We ran r2SCAN on MnAgZn2 in Fm-3m, cubic and found that its ΔEf is -0.03 eV per atom.
We ran r2SCAN on NaHSe2 in P1, triclinic and found that its ΔEf is -0.46 eV per atom.
We ran r2SCAN on CoGa3 in Cmcm and found that its ΔEf is -0.11 eV per atom. Experimentally, CoGa3 (P42/mnm) has a formation enthalpy of -0.3047 eV/atom (powder, 298 K, direct synthesis calorimetry).
When YFeGe2 in Pnma, orthorhombic is calculated with r2SCAN, the ΔEf is -0.50 eV per atom.
When Rb4DyHo3Se8 in R-3m, rhombohedral is calculated with r2SCAN+rVV10, the ΔEf is -2.04 eV per atom.
When Lu3Os4Si13 in Pm-3n, cubic is calculated with r2SCAN, the ΔEf is -0.43 eV per atom.
We ran r2SCAN on CrFe5Rh6 in Immm, orthorhombic and found that its ΔEf is -0.21 eV per atom.
We ran r2SCAN on Sr3TiTa4O15 in Pc, monoclinic and found that its ΔEf is -3.30 eV per atom.
When LaMg7Zn5 in Imm2 is calculated with r2SCAN, the ΔEf is -0.18 eV per atom.
When Co13Ga3 in Amm2, orthorhombic is calculated with r2SCAN, the ΔEf is -0.02 eV per atom.
We ran r2SCAN+rVV10 on C5H6O4Zn in P2/c and found that its ΔEf is -0.70 eV per atom.
When K2TbYSe4 in P2/m, monoclinic is calculated with r2SCAN+rVV10, the ΔEf is -2.06 eV per atom.
We ran r2SCAN+rVV10 on C13H10Br2N2 in C2/c, monoclinic and found that its ΔEf is 0.09 eV per atom.
We ran r2SCAN on CaPdPtIn2 in P4/nmm, tetragonal and found that its ΔEf is -0.73 eV per atom.
We ran r2SCAN on LaCoH6 in R-3m, rhombohedral and found that its ΔEf is -0.47 eV per atom.
We ran r2SCAN on Ba6(Te2O6)(TeO3)2Cl4 in C2/m, monoclinic and found that its ΔEf is -2.32 eV per atom.